Calculated properties

According to GFN1-xTB (tight binding), hexagonal HgLiC₁₂ in P6/mmm has a DOS near EF (about ±0.4 eV) of 0.105 states/eV per atom, a polycrystalline shear modulus in the Voigt-Reuss-Hill approximation of 63.58 GPa, an E_VRH of 159.3 GPa, an elastic constant C11 of 653.1 GPa, an elastic constant C12 of 180.2 GPa and an elastic constant C13 of 1.78 GPa.

According to GGA-PBE, Ti2VCN2 in P-3m1 (+1.6% uniaxial strain along [0001]) (remark: doubtful) has a mean ε_trans of -0.381 %.

According to PBE+U, Zn3InCrO6 in R3m has a net magnetic moment μ of 0.27 Bohr magnetons per atom.

At the GGA-PBEsol level, Sn2GaNbO6 in P4/mmm shows an average volume per atom of 12.6 Å^3/atom.

According to bond-order (force field), CdZnTe2 in P3m1 (+1% biaxial strain in the (0001) plane) (remark: without LO-TO splitting) has an ω_max(Γ) of 223 1/cm.

Experiment gives AlMn3C (Pm-3m) a net moment of 0.72 μB/atom (extrapolated to 0 K, from the saturation magnetisation, on an induction-melted alloy). At the GGA-PBE level, cubic AlMn₃C in Pm3̄m (-1.6% uniaxial strain along [110]) shows a net magnetic moment μ of 0.78 Bohr magnetons per atom.

In the lab, Sn4SSe3 (alloy, Pnma) shows a band gap of 0.94 eV (300 K). According to LDA, triclinic Sn₄SSe₃ in P1̄ has a calculated VBM–CBM gap of 0.00 eV.

At the GGA-PBEsol level, hexagonal AlZr₃C₂ in P6₃/mmc (on the lattice of Ta3AlC2) shows a calculated VBM–CBM gap of 0.00 eV.

According to MACE-MPA-0 (machine-learned potential), monoclinic NbTaY₂O₈ in C2 (-3% uniaxial strain along [010]) has an average volume per atom of 12.5 Å^3/atom.

According to GGA-PBE, tetragonal TaVC₂ in P4/mmm has an average volume per atom of 10.3 Å^3/atom.

According to HSE06@PBE, beta-K2CO3 in C2/c (+1% uniaxial strain along [010]) has a calculated direct band gap of 5.882 eV.

At the HSE06 level, monoclinic ZnMg₃O₄ in C2/m (C2/m order with 42% unlike pairs) shows a calculated VBM–CBM gap of 5.08 eV.

According to GGA-PBEsol, orthorhombic Al₆NbTi in Cmmm (-0.5% uniaxial strain along [100]) has an average volume per atom of 15.6 Å^3/atom.

At the PET-OMat-S (machine-learned potential) level, Ni3Cu in I4/mmm shows an average volume per atom of 11.0 Å^3/atom.

Measurements on TiZrO4 (Pbcn) find a formation enthalpy of -2024.1 kJ/mol (298 K). According to RPBE, monoclinic TiZrO₄ in P2₁/m (remark: doubtful: it relaxed to a cell whose proportions differ from the given one's by over 8%) has a ΔHf of -3.08 eV/atom.

According to GGA-PBE, trigonal Zn₃Mg₅S₇Se in P3m1 has a ΔHf of -1.15 eV/atom.

At the rev-vdW-DF2 level, MoVTe2Se2 in P3m1 (+1% biaxial strain in the (0001) plane) shows a unit-cell parameter a of 3.469 Å, a unit cell dimension c of 13.21 Å, a ρ of 6.756 g/cm^3, an average nearest-neighbor distance of 2.593 Å, a shortest center-to-vertex distance in the Mo coordination polyhedron of 2.563 Å and a longest center-to-vertex distance in the Mo coordination polyhedron of 2.731 Å.

At the PET-OMAD-S (machine-learned potential) level, trigonal MoWTaAs₃ in P3m1 (remark: without LO-TO splitting) shows an ω_max(Γ) of 291 1/cm.

In the lab, unstrained H2SeO4 (P212121) shows a volume of 11.54 Å³/atom (diffraction). At the r²SCAN+D3(BJ) level, H2SeO4 in P212121 (-0.5% uniaxial strain along [010]) shows an average volume per atom of 10.8 Å^3/atom.

According to LDA+SOC, a sheet of TiCl2 (on the lattice of TiS2) has a DOS near EF (about ±0.2 eV) of 0.963 states/eV per atom.

According to GGA-PBE, tetragonal Al₂LuYO₆ in I4̄2m (on the lattice of LaLuAl2O6) has a calculated VBM–CBM gap of 3.73 eV.

According to GGA-PBE, tetragonal ZrO₂ (+1.5% biaxial strain in the (001) plane) has a strain component in the direction normal to (001) of -0.567 %.

According to GGA-PBE, FeCoPd in Pmm2 has a net magnetic moment μ of 1.63 Bohr magnetons per atom.

At the GGA-PBEsol level, orthorhombic CoPtFe₂ in Pmmm shows a ρ of 12.49 g/cm^3, an average nearest-neighbor distance of 2.498 Å, a unit-cell parameter a of 2.630 Å, a length of lattice vector b of 3.533 Å, a unit cell dimension c of 5.234 Å and a Co-site bond length averaged over the 12 nearest neighbours of 2.552 Å.

At the LDA level, GaAlAsBi in I212121 (+1% biaxial strain in the (001) plane) shows an E_strain of 1.393 meV atom⁻¹ and a mean in-plane normal stress in the tension-positive convention of 0.842 GPa.

According to rev-vdW-DF2, hexagonal BaSiN₂ in P6̄m2 (on the lattice of PbSiN2) has an average nearest-neighbor distance of 2.049 Å and a Ba-site bond length averaged over the 3 nearest neighbours of 2.049 Å.

According to GGA-PBEsol, cubic Ni₃CdO₄ in Pm3̄m has an average volume per atom of 9.9 Å^3/atom.

According to RPBE, monoclinic Zr₃HfSe₈ in C2/m (+5.4% shear strain between [100] and [010]) has a DOS near EF (about ±0.4 eV) of 0.294 states/eV per atom.

According to PET-OMat-S (machine-learned potential), InAl4P5 in R3m (+1% uniaxial strain along [0001]) has an average volume per atom of 22.0 Å^3/atom.

Experiment gives unstrained MgSe (zincblende, F-43m) a band gap of 4.0 eV. At the GW (G₀W₀@PBE) level, rock-salt MgSe in Fm3̄m (+1.2% biaxial strain in the (111) plane) shows a calculated direct band gap of 3.663 eV.

At the GGA-PBEsol level, monoclinic TiCrCN in Cm (+2.4% biaxial strain in the (001) plane, other dimensions held) shows an average nearest-neighbor distance of 2.087 Å, a shortest center-to-vertex distance in the Ti coordination polyhedron of 2.116 Å and a longest center-to-vertex distance in the Ti coordination polyhedron of 2.143 Å.

At the PBE+D3(BJ) level, GaSe in Fm-3m (remark: doubtful) shows a total energy with respect to the P63mc structure of 146.4 meV atom⁻¹.